Computed values

Mg substituting for Na (site 3 of 4) in Na4FeO4 [P-1] (12.5% Mg) was studied in PBE0, where its calculated gap between filled and empty levels equals 2.364 eV, its net spin moment of the cell equals 9 μB and its largest spin moment on one atom equals 3.616 μB.
PbI2 [P42/mnm] was studied in MACE-MPA-0 (machine-learned potential), where its volume equals 48.5 Å³/atom. In the lab, PbI2 (R-3m) shows a volume of 41.84 Å³/atom (diffraction).
The (10-10) face of 2H-GaP (t<sub>film</sub> = 10.0 Å) was studied in rSCAN, where its surface energy equals 0.78 J/m2. In the lab, GaP (F-43m) shows a surface energy of 1.5 J/m² (single crystal, (110) face, indentation bend fracture).
Within HSE06@PBE, a (110)-oriented film of ZnO (around 10 angstroms thick, outermost zinc swapped out for cadmium) is found to have an ionization energy of 6.61 eV.
Si<sub>2</sub>P<sub>2</sub>S [Cmc2<sub>1</sub>] was studied in PBEsol (remark: without LO-TO splitting), where its top optical phonon equals 512 cm-1.
Within PBE, the (10-10) surface of NiAl [R-3m] (3.9 Å film) is found to have a density of states within about 0.2 eV of the Fermi level of 0.696 states/eV per atom.
CdZn<sub>2</sub>Se<sub>3</sub> [P6<sub>3</sub>mc] was studied in Stillinger-Weber (force field), where its volume equals 24.3 Å³/atom.
FePt<sub>2</sub>Ni [Pmmm] was studied in EAM (force field) (remark: without LO-TO splitting), where its top optical phonon equals 240 cm-1.